At the r²SCAN+D3(BJ) level, CF4 in Fdd2, no. 43 shows a cell volume per atom of 13 Å³/atom. When CF4 (C2/c) is measured, the volume is 13.32 Å³/atom (diffraction).

According to DFT-r2SCAN, ordered InAs0.2Sb0.8 in R3m, no. 160 has a ΔE_f of -0.3 eV per atom.

According to DFT-PBEsol, Li3VS3Te in R3m, no. 160 (remark: doubtful) has a lattice parameter c of 9.700 Å.

At the OFR2 level, Ga3Al2P4Sb in Imm2, no. 44 (remark: doubtful) shows a harmonic average of the effective mass of holes over crystal directions of 0.399 m₀.

At the DFT-PBEsol level, Ba6Bi3Se2 in I4/mmm, no. 139 shows a near-Fermi-level density of states (DOS, window half-width ≈ 0.4 eV) of 0.315 states/eV per atom.

According to PBEsol+SOC, URh2Ge2 in I4/mmm, no. 139 (uniaxial [100] strain of +0.8%) has a computed band-gap energy of 0.0 eV. In the lab, unstrained URh2Ge2 (phase not stated) shows a band gap of 0 eV (a metal, no gap).

At the DFT-PBEsol level, Fe2Zn3Ge in P6_3/mmc, no. 194 shows a total magnetic moment per atom of 0.8 μ_B/atom.

According to SG4, CdMgTiSe4 in I-4, no. 82 has a harmonic average of the effective mass of holes over crystal directions of 0.952 m₀.

According to DFT (LDA), HfZr4MoSi4 in P4/m, no. 83 (in the HfTi4MoSi4 lattice) has a near-Fermi-level density of states (DOS, window half-width ≈ 0.2 eV) of 0.359 states/eV per atom.

At the DFT (LDA) level, Ba5Ga5Sn in P-6m2 (+2.4% biaxial strain in the (0001) plane, other dimensions held) shows a near-Fermi-level density of states (DOS, window half-width ≈ 0.4 eV) of 0.396 states/eV per atom.

At the rVV10 level, C4H5N3O5 in P-1 shows a cell volume per atom of 9 Å³/atom. In the lab, it shows a volume of 9.84 Å³/atom (170 K, diffraction).

At the DFT-PBEsol level, Au3Mg in I4/mmm, no. 139 (uniaxial [001] strain of +2%) shows a near-Fermi-level density of states (DOS, window half-width ≈ 0.2 eV) of 0.305 states/eV per atom, a ⟨v_F⟩ of 10.94 10⁵ m/s, a strain energy per atom of 1.274 meV atom⁻¹ and a σ_uniaxial (tensile > 0) of 1.280 GPa.